When Bi$_{2}$LuLiNa$_{2}$ (#115) is calculated with r²SCAN+rVV10, the E$_{f}$ is -0.63 eV/atom.
When AgFeCr4S8 (F-43m) is calculated with DFT (r2SCAN), the E$_{f}$ is -0.90 eV/atom.
When TiVCrAl (F-43m) is calculated with r²SCAN+rVV10, the E$_{f}$ is -0.27 eV/atom.
We ran DFT (PBE) on Cs2LiVO4 (F-43m) and found that its E$_{f}$ is -2.20 eV/atom.
We ran DFT (r2SCAN) on Zn2AlSn5 (P-1) and found that its E$_{f}$ is 0.04 eV/atom.
When BeB$_{4}$C$_{2}$N$_{2}$ (#1) is calculated with DFT (r2SCAN), the E$_{f}$ is -0.61 eV/atom.
We ran DFT (r2SCAN) on RuKF$_{5}$ (#12) and found that its E$_{f}$ is -2.36 eV/atom.
When C14 Mn$_{2}$Ti is calculated with DFT (r2SCAN), the E$_{f}$ is -0.13 eV/atom. In experiments on it, the formation enthalpy is -86.75 kJ/mol (298 K, drop calorimetry).
We ran r²SCAN+rVV10 on cubic Ag$_{2}$O and found that its E$_{f}$ is -0.13 eV/atom. Measurements on it find a formation enthalpy of -30.6 kJ/mol (298 K).
We ran DFT (PBE) on Ni4Rh3Pt (P-4m2) and found that its E$_{f}$ is 0.00 eV/atom.
We ran DFT (r2SCAN) on HfCdCu$_{2}$Te$_{4}$ (#111) and found that its E$_{f}$ is -0.53 eV/atom.
We ran r²SCAN+rVV10 on Cd$_{2}$Ba$_{5}$Li$_{4}$S$_{9}$ (#166) and found that its E$_{f}$ is -1.75 eV/atom.
When SnCdNiSr$_{6}$ (#71) is calculated with DFT (r2SCAN), the E$_{f}$ is -0.24 eV/atom.
When OsFeZr$_{4}$B$_{4}$ (#25) is calculated with DFT (PBE), the E$_{f}$ is -0.71 eV/atom.
We ran DFT (r2SCAN) on B2 IrY (spin polarization neglected) and found that its E$_{f}$ is -0.86 eV/atom. Experiment gives IrY (Pm-3m) a formation enthalpy of -132 kJ/mol (powder, direct synthesis calorimetry at 1473 K).
When AlB3O6 (C2/c) is calculated with r²SCAN+rVV10, the E$_{f}$ is -2.74 eV/atom.